First-principles data

orthorhombic ordered Sn0.5Si0.5O2 [Cmmm, No. 65] by PBEsol+U => cell volume per atom 10 Å^3/atom
rhombohedral ordered K0.5Li0.5TaS3 [R3, No. 146] by DFT-PBEsol => cell volume per atom 21 Å^3/atom
TaW3N4 [Pmm2] by SevenNet-0 (machine-learned potential) => cell volume per atom 10 Å^3/atom
rhombohedral ordered In0.25Ga0.75P [R3m, No. 160] by PET-OMAD-S (machine-learned potential) => cell volume per atom 21 Å^3/atom
HgCuAs [P4/nmm], at 6 GPa by DFT-PBEsol => cell volume per atom 17 Å^3/atom
cubic Co4InLiSe8 [F-43m, No. 216] by RPBE+U => cell volume per atom 21 Å^3/atom
tetragonal CoCs2F6Mn [P4/mmm, No. 123] by PBE+U => cell volume per atom 16 Å^3/atom
orthorhombic O3PbZr [Amm2, No. 38] by DFT-PBE => cell volume per atom 15 Å^3/atom; vs measured: volume 14.36 Å³/atom (diffraction)
tetragonal BaCuFeO5Y [P4mm, No. 99], biaxial ε_∥ = +2.4%, (001) plane by CHGNet 0.3.0 (machine-learned potential) => cell volume per atom 14 Å^3/atom
orthorhombic Hg2MgSTe2 [Imm2, No. 44], uniaxially strained by +1% along [100] by DFT-PBEsol => cell volume per atom 31 Å^3/atom
tetragonal Ba2O6PbZr [P4/mmm, No. 123] by MACE-MPA-0 (machine-learned potential) => cell volume per atom 16 Å^3/atom
tetragonal AlCoNbRu [P4mm, No. 99] by DFT (r2SCAN) => cell volume per atom 14 Å^3/atom